Crystal  Space group  Functional  Incompressibility [GPa]  experiment
Bi6 Mo1 O12  R-3  r²SCAN  69  -
herzenbergite (SnS)  -  r²SCAN+rVV10  33  bulk modulus = 38.68 GPa (polycrystal, 97% dense, ultrasonic speeds)
Ca4 Se3 Sr1  I4mm  GGA-PBEsol  34  -
elpasolite K₂NaFeF₆  -  r²SCAN  51  -
Cr1 O6 Ta1 Ti1  P4₂nm  r²SCAN  234  -
Tl2W3Te7I6  P31m  r²SCAN+rVV10  13  -
spinel Sn₃N₄  -  r²SCAN  187  bulk modulus = 149 GPa (γ, spinel, equation of state)
Na1 S4 Sc3  P6₃mc  r²SCAN+rVV10  76  -
Bi2 Ge1 O5  Cmc2₁  r²SCAN  67  -
ReB2-type RuB₂  -  r²SCAN  312  RuB2 (Pmmn): bulk modulus = 281 GPa (X-ray diffraction under pressure)
As4 Be1 Ge2 Zn1  I-42m  r²SCAN  74  -
O14 Rh1 Ta5  P-1  r²SCAN+rVV10  161  -
Al2 C1 Ga1  P3m1  r²SCAN  115  -
H2 N6 Zr7  R-3m  r²SCAN  234  -
Cr5B3  I4/mcm  r²SCAN  311  -
B2 O6 Rh1 Y1  R32  r²SCAN  181  -
Ge2 Mo2 Nb1  P4/mbm  r²SCAN  205  -
Sc2Cu2In  P4/mbm  r²SCAN  94  -
C3 Sc2 Ti1  P-3m1  r²SCAN  189  -
Ba4 Hf1 Lu4 O12  P-3  r²SCAN  126  -
Hg2 Se4 Si1  Pc  r²SCAN+rVV10  38  -
Ag2 Cd1 P8  P2₁/c  r²SCAN+rVV10  72  -
Gd1 O4 V2  Fddd  r²SCAN+U  174  -
Rb4TeO5  P-1  r²SCAN  41  -
Ba1 Bi2 Mg2  Pnma  r²SCAN  34  -
Al1 As1 Si8  R3m  r²SCAN  91  -
Mo1 O4 Pb2  Pc  r²SCAN+U  31  -
Sc5N4F  I4/m  r²SCAN  178  -
Mg2BeS3  Imm2  r²SCAN  69  -
Ni3GeO8  R-3m  r²SCAN  128  -
Ba6 Mg23 Si1  Fm-3m  r²SCAN  27  -
C6 Cs3 K3 Pd2 Pt1  C2  r²SCAN  36  -